Formula	Symmetry	Case	Method	Result	experiment
YZrC₂	P4/mmm, no. 123	-	HSE06	calculated electronic band gap 0.00 eV	-
Cs₂TlVSe₄	I4̄2m, no. 121	0.5 GPa	GW (G₀W₀@r2SCAN)	calculated Eg^dir 3.194 eV	-
TlPF₆	R3̄m, no. 166	biaxially strained by +1.6% in the (0001) plane	optB88-vdW	calculated electronic band gap 5.92 eV	-
W₂Nb₃C₅	P6̄m2, no. 187	-	PBEsol	density of electronic states g(E) within roughly 0.2 eV on either side of the Fermi level 0.523 states/eV per atom; polycrystalline shear modulus in the Voigt-Reuss-Hill approximation 175.2 GPa; Young's modulus E in the Hill approximation 446.5 GPa; C11 558.7 GPa; C12 214.1 GPa; C13 157.2 GPa	-
V₄Pt	C2/m, no. 12	-	PBEsol	E_f -0.28 eV per atom	-
CaS3	Aea2	on the lattice of SrS3	DD-RSH-CAM	calculated Eg^dir 2.742 eV	-
Sr₄MgAsP₇	Cm, no. 8	-	PBEsol	bulk elastic modulus 50 GPa	-
MoO3	P63	-1.2% biaxial strain in the (10-10) plane	HSE06	calculated Eg^dir 3.808 eV	MoO3 (orthorhombic alpha-MoO3, Pnma): smallest direct gap 3.2 eV (nanostructure, diffuse reflectance spectroscopy)
Sc₆Zn₂AlIn₃	I4mm, no. 107	-	PBEsol	E_f -0.46 eV per atom	-
Tl2SCl6	Immm	-	r²SCAN	calculated Eg^dir 2.463 eV	-
Tl6MoO12	R-3	-	PBEsol	bulk elastic modulus 132 GPa	-
Bi2InSbSe6	Pm	-	r²SCAN	E_f -0.42 eV per atom	-